DFT results

At the PET-OMAD-S (machine-learned potential) level, B2NP (Pmn21) (remark: without LO-TO splitting) shows a highest zone-center phonon of 995 cm⁻¹.
At the GGA-PBEsol level, CsRb2AgF4 (cesium rubidium silver fluoride) (Imm2) (remark: without LO-TO splitting) shows a highest zone-center phonon of 318 cm⁻¹.
At the rVV10 level, CuSe (copper selenide) (Pmmn) (remark: without LO-TO splitting) shows a highest zone-center phonon of 228 cm⁻¹. Measurements on CuSe (hexagonal CuSe, P63/mmc) find a highest zone-centre phonon of 262 cm⁻¹ (powder, micro-Raman spectroscopy).
At the HSE06+D3 level, Hf2SnS4Se2 (P-3m1) ([0001]–[1-100] shear strain: +1.8%) (remark: without LO-TO splitting) shows a highest zone-center phonon of 328 cm⁻¹.
According to r2SCAN+D3(BJ), Sn2PtS4Se2 (C2/m) (-1% biaxial strain in the (100) plane) (remark: without LO-TO splitting) has a highest zone-center phonon of 326 cm⁻¹.
According to rVV10, CoSF (P3m1) (on the lattice of IrSF) (remark: without LO-TO splitting) has a highest zone-center phonon of 396 cm⁻¹.
At the r²SCAN level, HfAg2 intermetallic (P4/nmm) (under 7.5 GPa pressure) (remark: without LO-TO splitting) shows a highest zone-center phonon of 184 cm⁻¹.
According to rVV10, MnFeSe2 (manganese iron selenide) (P-4m2) (remark: without LO-TO splitting) has a highest zone-center phonon of 315 cm⁻¹.
According to optPBE-vdW, AuZn2AlTe4 (gold zinc aluminum telluride) (I-42m) (remark: without LO-TO splitting) has a highest zone-center phonon of 295 cm⁻¹.
According to r²SCAN, MgAu5As (P4/mmm) (remark: without LO-TO splitting) has a highest zone-center phonon of 219 cm⁻¹.
At the PET-OMAD-S (machine-learned potential) level, GaBNP (P3m1) (remark: without LO-TO splitting) shows a highest zone-center phonon of 1036 cm⁻¹.
At the GGA-PBEsol level, In3Se2SF3 (R32) (remark: without LO-TO splitting) shows a highest zone-center phonon of 341 cm⁻¹.
At the rev-vdW-DF2 level, ordered AlTe0.25Se0.25S0.5 (R3m) (remark: without LO-TO splitting) shows a highest zone-center phonon of 456 cm⁻¹.
According to r²SCAN, Na2LiInBr2Cl4 (P1) (-1.6% axial strain in the [100] direction) (remark: without LO-TO splitting) has a highest zone-center phonon of 274 cm⁻¹.
At the GGA-PBEsol level, ordered Mg0.25Cd0.75Te (P3m1) (under uniaxial strain of +2% in the [1-100] direction, other dimensions fixed) (remark: without LO-TO splitting) shows a highest zone-center phonon of 249 cm⁻¹.
According to GGA-PBEsol, Ga3Al2BAs6 (P3m1) (+1.6% biaxial strain parallel to (0001), zero out-of-plane strain) (remark: without LO-TO splitting) has a highest zone-center phonon of 609 cm⁻¹.